As1 Ca2 Mg1 N1 in #123 | PET-OMat-S (machine-learned potential) | atomic volume 20 Å³/atom
RbLiBr2 in Immm, +1.5% uniaxial strain along [100] | r²SCAN | lowest zone-centre optic mode frequency (negative when imaginary) 27.22 cm⁻¹ | average electronic part of the relative permittivity 2.595 | directionally averaged long-wavelength refractive index 1.611
Cl1 Ir1 Te1 in #156 | r2SCAN+D3(BJ) | conduction-band effective mass 0.89 m0
BaWS4 in I41/amd | vdW-DF3-opt1 | calculated energy gap 1.4 eV
Au1 Cs1 K1 P1 in #11 | PBEsol (remark: doubtful) | conduction-band effective mass 0.33 m0
Cd1 Co3 N1 in #221 | BEEF-vdW | atomic volume 12 Å³/atom; vs measured: volume = 11.34 Å³/atom (diffraction)
Co1 Ti3 in #71 | HSE06 | N(E) within ~0.2 eV of EF 0.776 states/eV per atom | mean Fermi speed 3.359 10⁵ m/s
Rb2K2BeAsP in R3m, -3% uniaxial strain along [11-20], other dimensions held | r²SCAN (remark: without LO-TO splitting) | top zone-centre optical mode 846 cm⁻¹